Task: estimate the PBEsol result for the (11-20) surface of HgSnNP [P3m1] (3.9 Å film).
Answer: VBM depth below vacuum 5.0 eV

Q: What does PBEsol give for Mn substituting for Mo in WMoN2 [P3m1] (11.1% Mn)?
A: The lattice parameter a is 2.909 angstrom, the cell length c is 6.233 angstrom, the avg. dopant–NN distance (4 neighbors) is 1.887 angstrom and the ΔV_atom/V_atom is -0.844 %.

Task: estimate the PW91 result for YRe2SiC [Cmcm].
Answer: DOS within ~0.4 eV of E_F 0.509 states/eV per atom

Q: What does TPSS give for a neutral Sc vacancy (8-fold site) in Sc5Si3 [P63/mcm] (32-atom cell)?
A: The DOS within ~0.4 eV of E_F is 0.627 states/eV per atom.

Q: What does PBE give for PtNiSi2(100) [Pmn2_1] (3.5 Å film)?
A: The E_vac − E_F is 4.6 eV.

Task: estimate the PBE result for ScAlN2(110) [P4/mmm] (6.4 Å film).
Answer: VBM depth below vacuum 3.6 eV

Q: What does PBEsol give for SiO2 [Pna2_1]?
A: The lattice parameter a is 5.092 angstrom, the b is 7.042 angstrom, the cell length c is 5.040 angstrom, the density ρ is 2.208 g/cm³, the mean nearest-neighbor separation is 1.619 angstrom and the shortest interatomic distance is 1.618 angstrom.
In the lab, SiO2 (amorphous, fused quartz) shows a density of 2200 kg/m³ (298 K).

Q: What does PBE give for the (100) surface of MgZn4O5 [I-4] (10.8 Å film)?
A: The electron affinity χ is 4.5 eV.
In experiments on Zn0.8Mg0.2O (P63mc), the electron affinity is 3.7 eV (film, UPS and UV-vis Tauc gap).

Task: estimate the HSE06@PBE result for P substituting for O in anatase-type ZrO2 (1 in 20).
Answer: calculated gap between the highest occupied and lowest unoccupied levels 1.892 eV, total spin magnetic moment of the cell 1 Bohr magnetons and largest atomic spin magnetic moment 0.264 Bohr magnetons

Q: What does PBE+D3(BJ) give for an ultrathin sheet of ZrSnSSe3 [Cm] (2 layers) (remark: doubtful)?
A: The electron affinity χ is 5.3 eV.

Q: What does r²SCAN give for Hg substituting for Sc (6-fold site) in ScGaO3 [Cm] (1 in 6)?
A: The total spin magnetic moment of the cell is 1 Bohr magnetons and the largest atomic spin magnetic moment is 0.192 Bohr magnetons.

Q: What does PBE give for rock-salt LiH(110) (4.2 Å film)?
A: The VBM depth below vacuum is 4.0 eV.

Q: What does BLYP give for GeSi3O8 [P2/m]?
A: The calculated maximum bandgap in the neighbourhood of the Fermi energy is 3.637 eV and the calculated gap between the highest occupied and lowest unoccupied levels is 3.637 eV.

Q: What does r²SCAN give for Sb substituting for Te (site 3 of 5) in Mg2BeCd2Te5 [Cm] (1 in 15)?
A: The ΔE_sub is 2.3 eV.

Task: estimate the r²SCAN result for Bi substituting for Ge in alpha-cristobalite GeO2 [P41212] (1 in 8) (remark: doubtful: it includes the strain energy of another functional's geometry).
Answer: ΔE_sub 3.5 eV

Q: What does PBEsol give for Sb substituting for Nb (site 2 of 2) in TaNb3C4 [P-6m2] (1 in 12) (remark: doubtful)?
A: The ΔE_sub is 5.3 eV.

Q: What does PBE give for Te substituting for As (next to 3 Al and 1 Ga) in Ga2Al2PAs3 [P3m1] (16.7% Te) (remark: doubtful: the moment doesn't fit the electron count, so bands are partly filled on this k-mesh)?
A: The total spin magnetic moment of the cell is 0.647 Bohr magnetons and the largest atomic spin magnetic moment is 0.146 Bohr magnetons.

Task: estimate the PBE result for Cd6Hg2MgZnTe10 [Pm] (remark: doubtful: the gap is so narrow that the bands may be inverted).
Answer: hole effective mass m_h* harmonically averaged over directions 0.086 m0

Q: What does PBEsol give for Ru5Rh2(100) [C2/m] (8.8 Å film)?
A: The surface energy per unit area is 3.1 J/m².

Task: estimate the rev-vdW-DF2 result for an ultrathin sheet of BN [P-6m2] (3 layers).
Answer: electron affinity χ 1.6 eV
Experiment gives BN (cubic, F-43m) an electron affinity of -0.3 eV.

Task: estimate the r²SCAN result for a neutral N vacancy (next to 1 Al and 3 B) in AlBN2 [P3m1] (under -1% of biaxial strain in the (0001) plane, 36-atom cell) (remark: doubtful).
Answer: total spin magnetic moment of the cell 1 Bohr magnetons

Task: estimate the PBE result for the (010) surface of H-LaBO3 [P21/m] (5.1 Å film).
Answer: surface energy per unit area 0.9 J/m²

Q: What does PBE0 give for SnSiO4 [Pc]?
A: The calculated maximum bandgap in the neighbourhood of the Fermi energy is 5.760 eV and the calculated gap between the highest occupied and lowest unoccupied levels is 5.760 eV.

Task: estimate the PBEsol result for tetragonal CsAuI3 [I4/mmm].
Answer: formation enthalpy -1.0 eV/atom

Task: estimate the PBE result for a neutral Co-on-Ga antisite (12-fold site) in TiCoGa5 [P4/mmm] (28-atom cell).
Answer: DOS within ~0.4 eV of E_F 0.427 states/eV per atom

Task: estimate the MACE-MPA-0 (machine-learned potential) result for Nb4CoSi [P4/mcc].
Answer: formation enthalpy -0.4 eV/atom

Task: estimate the PBE result for a neutral Mg-on-Zn antisite (site 2 of 2) in MgZn2O3 [P31m] (36-atom cell, from the pure elements) (remark: doubtful: it includes the strain energy of another functional's geometry).
Answer: ΔE_f -2.2 eV

Task: estimate the PBEsol result for a neutral N vacancy (next to 1 Ge and 2 Si) in GeSi5N8 [I-4] (28-atom cell, from the pure elements) (remark: doubtful).
Answer: ΔE_f 4.3 eV

Q: What does LDA give for a neutral Se vacancy in Pb4SeTe3 [R-3m] (32-atom cell, from the pure elements)?
A: The ΔE_f is 2.3 eV.

Q: What does HSEsol give for a neutral W vacancy in a sheet of WS2 (36-atom cell)?
A: The electron affinity χ is 5.3 eV.

Task: estimate the r²SCAN result for Pb2Bi2Fe2ZrTiO12 [C2] (remark: not the ground state; doubtful).
Answer: hole effective mass m_h* harmonically averaged over directions 0.566 m0

Q: What does PET-MAD-S 1.6 (machine-learned potential) give for D019 Ti3Sn(0001) [P6_3/mmc] (9.4 Å film)?
A: The surface energy per unit area is 1.7 J/m².